DFT results

## F2 O3 Sr2 Ti1 [#129]
r2SCAN meta-GGA results
volume: 14.0 Å^3/atom

## Au2 Ho1 [#139], (001) surface, film thickness 4.5 Å
DFT (PBEsol) results
γ_surf: 1.12 J m-2

## Bi4 S1 Y5 [#87], neutral S-on-Bi antisite (S_Bi), 30-site supercell
DFT-LDA results
N(E) within ~0.4 eV of EF: 0.332 states/eV per atom

## TiMoAl2 [Imm2]
r²SCAN+SOC results
N(E) within ~0.2 eV of EF: 0.658 states/eV per atom
average band velocity magnitude at EF: 2.772 10⁵ m/s

## hexagonal lithium peroxide
DD-RSH-CAM results
calculated max. energy gap near EF: 7.453 eV
calculated E_gap (HOMO-LUMO): 7.453 eV
experiment: optical gap 3.0 eV (powder, 295 K, UV/Vis diffuse reflectance)

## Mo2 O11 Ta1 V1 [#160], 2D form, 1 ML
vdW-DF-C09 results
calculated Eg (direct): 1.408 eV

## Ir1 N1 Zr3 [#63], Nb replacing Zr (Nb_Zr) (15-fold site), 1 out of 18
r²SCAN+SOC results
remark: doubtful: it includes the strain energy of another functional's geometry
substitution energy E_sub: 0.86 eV

## Cd8 S3 Se4 Te1 [#156]
PET-OMAD-S+D3(BJ) (machine-learned potential) results
elastic constant C44: 12.25 GPa
highest Γ-point phonon frequency of the simulation cell: 288.6 cm-1
ΔE_mix vs. P3m1 Cd2SeS and P3m1 Cd2TeSe: 0.981 meV atom⁻¹
polycrystalline Poisson's ratio ν (Hill average): 0.388
vL (polycrystal): 3.673 km/s
transverse acoustic velocity vT in polycrystalline form: 1.574 km/s

## mitrofanovite Pt3Te4 [#166], (11-20) surface, film thickness 8.0 Å
r2SCAN meta-GGA results
work function φ: 4.82 eV

## Ba1 Ga2 Pt2 [#139], K replacing Ba (K_Ba), 1 out of 5
r2SCAN meta-GGA results
substitution energy E_sub: 1.73 eV

## rock-salt indium phosphide [#225]
r2SCAN meta-GGA results
unit-cell edge length a: 5.495 Å
theoretical density: 5.835 g/cm3
⟨dNN⟩: 2.748 Å
In–neighbour distance averaged over the 6 closest atoms: 2.748 Å
experiment: InP (F-43m): density 4.81 g/cm³

## Ba2Ti2O5 [P4/mmm]
DFT-LDA results
N(E) within ~0.4 eV of EF: 0.391 states/eV per atom

## Ag5Cu4 [I4/mmm], (110) surface, 8.0 Å film
DFT (PBEsol) results
work function φ: 4.53 eV

## C1 Ge1 Si8 [#160], (11-20) surface, film thickness 7.4 Å
r2SCAN meta-GGA results
remark: doubtful: it includes the strain energy of another functional's geometry
γ_surf: 1.22 J m-2

## Co1 Fe1 Sb2 Ti2 [#122]
DFT (PBEsol) results
unit-cell edge length a: 5.842 Å
c-axis lattice parameter: 11.69 Å
theoretical density: 7.557 g/cm3
⟨dNN⟩: 2.527 Å
shortest interatomic distance: 2.526 Å

## Bi1 Os1 Se1 [#14]
optPBE-vdW results
calculated energy gap: 0.51 eV